{"formula": "Sb₂S₃", "sg": "P3̄m1, No. 164", "xc": "PBE0", "theoretical energy band gap [eV]": 1.4, "experimental value": "Sb2S3 (orthorhombic stibnite, Pnma): band gap 1.7 eV (single crystal, optical absorption)"}